| Formula | Symmetry | Case | Method | Remark | Result | measured |
|---|---|---|---|---|---|---|
| orthorhombic BaCaTi2O6 | Imm2, orthorhombic | biaxially strained by +1% in the (100) plane | PBEsol | - | volume per atom 12.4 Å3/atom | - |
| monoclinic SbBN2 | C2/m, monoclinic | biaxially strained by +1.2% in the (100) plane | rVV10 | - | energy difference ΔE with respect to the unstrained lattice 4.564 meV per atom; average in-plane stress (tensile positive) 4.259 GPa | - |
| InGaBi2 | P3m1 | - | PBE | - | cell length a 4.690 Å; unit cell dimension c 7.732 Å; calculated density 6.791 g cm⁻³; ⟨dNN⟩ 2.843 Å | - |
| rutile NiF2 | P42/mnm | - | HSEsol | - | theoretical direct gap Eg,dir 5.727 eV; largest on-site spin moment 1.771 μB | band gap 9.0 eV, ordered moment 2 μB (rutile, for Ni) |
| zinc-blende GaAs | F-43m, cubic | uniaxial [111] strain of +1% | PBEsol | without LO-TO splitting | maximum zone-center phonon frequency (no LO-TO splitting) 262 cm^-1 | unstrained GaAs (F-43m): highest zone-centre phonon 269 cm⁻¹ (far-infrared ellipsometry) |
| orthorhombic ZrNbAg2 | Amm2, orthorhombic | - | PBEsol | - | DOS near EF (about ±0.2 eV) 0.955 states/eV per atom; average Fermi velocity 3.092 10⁵ m/s | - |
| monoclinic Al4P2AsSb | Cm, monoclinic | uniaxial [010] strain of -1.5% | PBE | - | cell length a 13.50 Å; cell length b 3.997 Å; unit cell dimension c 7.059 Å; calculated density 3.243 g cm⁻³; ⟨dNN⟩ 2.431 Å; distance from antimony to the closest atom in its first coordination shell 2.594 Å | - |
| trigonal SrSi2 | P-3m1, trigonal | - | PBE | without LO-TO splitting | maximum zone-center phonon frequency (no LO-TO splitting) 402 cm^-1 | - |
| hexagonal AlBNP | P-6m2, hexagonal | biaxially strained by -0.75% in the (0001) plane | HSE06@PBE | - | theoretical direct gap Eg,dir 1.479 eV | - |
| monoclinic ScIn2GaN4 | Cm, monoclinic | - | PBE | - | average distance from the Sc site to its 4 nearest neighbors 2.100 Å | - |
| MoGeC2 | P3m1 | - | LDA | - | DOS near EF (about ±0.2 eV) 0.425 states/eV per atom | - |
| tetragonal NbP | I4_1md, tetragonal | biaxially strained by +2.25% in the (001) plane | PBEsol | - | cell length a 3.394 Å; unit cell dimension c 11.07 Å; calculated density 6.455 g cm⁻³; ⟨dNN⟩ 2.531 Å; distance from phosphorus to the closest atom in its first coordination shell 2.531 Å; maximum first-shell P–neighbour separation r_max 2.559 Å | unstrained NbP (non-centrosymmetric tetragonal, I41md): a = 3.335, c = 11.379 Å (300 K, powder XRD); unstrained NbP (tetragonal, I41md): density 6.5 g/cm³ (298 K) |
| A15 Nb3Au | - | uniaxial [111] strain of -3% | PET-OMAD-S (machine-learned potential) | - | energy difference ΔE with respect to the unstrained lattice 5.032 meV per atom; σ_uniaxial (tensile > 0) -3.040 GPa | - |
| α-quartz-type CO2 | - | - | PBEsol | - | transverse acoustic velocity vT in polycrystalline form 6.867 km s⁻¹; elastic-constant Debye temperature TD 1168 K | CO2 (Pa-3): transverse speed of sound 1.65 km/s (80 K, sound velocity measurement by Yamashita and Kato), Debye temperature 151.8 K (calorimetric, low-temperature limit) |
| BiSbSeTe2 | Cm | - | PBE+D3(BJ) | - | formation enthalpy -0.21 eV per atom | - |
| BaSc2ZrS4 | C2/m | +1.5% biaxial strain in the (001) plane | PBE | - | DOS near EF (about ±0.2 eV) 0.439 states/eV per atom; energy difference ΔE with respect to the unstrained lattice 3.881 meV per atom; average in-plane stress (tensile positive) 1.813 GPa | - |
| trigonal B2AlP2As | P3m1, trigonal | - | PET-MAD-S 1.6 (machine-learned potential) | - | volume per atom 15.1 Å3/atom | - |
| monoclinic BiGaO3 | C2/m, monoclinic | - | PBE | - | hole effective mass (harmonic mean over directions) 1.901 mₑ | - |
| LiNbO3-type LiTaO3 | - | uniaxial [11-20] strain of -0.75% | PBE | - | lowest q = 0 optical phonon frequency ν_opt (minus sign if imaginary) 135.1 cm^-1 | - |
| trigonal Co2NiSi6 | P-3m1, trigonal | - | PET-OMat-S (machine-learned potential) | - | volume per atom 12.9 Å3/atom | - |
| orthorhombic YSc2InN4 | Pmm2, orthorhombic | biaxially strained by +2% in the (001) plane | PBEsol | - | hole effective mass (harmonic mean over directions) 0.353 mₑ; energy difference ΔE with respect to the unstrained lattice 11.88 meV per atom; average in-plane stress (tensile positive) 7.697 GPa | - |
| orthorhombic La2Se2HI | Pmm2, orthorhombic | biaxially strained by +2% in the (100) plane | HSE06@PBE | - | theoretical direct gap Eg,dir 1.335 eV | - |
| cubic MgSc2O4 | Fd-3m, cubic | - | PBEsol | - | calculated density 3.569 g cm⁻³; ⟨dNN⟩ 2.048 Å; cell length a 8.721 Å; average distance from the O site to its 4 nearest neighbors 2.084 Å | - |
| orthorhombic Ge7Si | Amm2, orthorhombic | - | MACE-MPA-0 (machine-learned potential) | - | formation enthalpy 0.00 eV per atom | - |
| SnSb | P6/mmm | - | SCAN | - | DOS near EF (about ±0.2 eV) 0.482 states/eV per atom; average Fermi velocity 14.29 10⁵ m/s | - |
| cubic RuCu2Al | F-43m, cubic | - | SevenNet-0 (machine-learned potential) | - | formation enthalpy -0.15 eV per atom | - |
| rhombohedral Mg2SnGeO6 | R3, rhombohedral | under uniaxial strain of +1.6% in the [1-100] direction, other dimensions fixed | PBEsol | - | ⟨dNN⟩ 1.964 Å; distance from germanium to the closest atom in its first coordination shell 1.882 Å; maximum first-shell Ge–neighbour separation r_max 1.994 Å | - |
| bcc Fe | Im-3m | - | AM05 | - | DOS near EF (about ±0.2 eV) 0.935 states/eV per atom; average Fermi velocity 4.140 10⁵ m/s; spin polarization ratio near the Fermi energy 46.20 %; G_VRH 99.42 GPa; VRH Young's modulus 258.1 GPa; C11 308.4 GPa | shear modulus 82 GPa (α, 293 K), Young's modulus 211 GPa (bcc), C11 226 GPa (α, 298 K) |
| orthorhombic HfSn3O8 | Immm, orthorhombic | in the unit cell of HfTi3O8 | PBE | - | hole effective mass (harmonic mean over directions) 1.468 mₑ | - |
| tetragonal Fe3Co3Ga2C | P4mm, tetragonal | at 1.5 GPa | PBE | - | DOS near EF (about ±0.2 eV) 0.664 states/eV per atom; spin polarization ratio near the Fermi energy -64.13 %; largest on-site spin moment 2.293 μB | - |
| Al3NSb2 | P3m1 | -3.6% biaxial strain in the (0001) plane | PBE | doubtful | total density of states (TDOS) at EF 0.422 states/eV per atom; energy difference ΔE with respect to the unstrained lattice 15.43 meV per atom | - |
| tetragonal CaSnHf2O6 | P4/mmm, tetragonal | - | PBEsol | - | volume per atom 13.6 Å3/atom | - |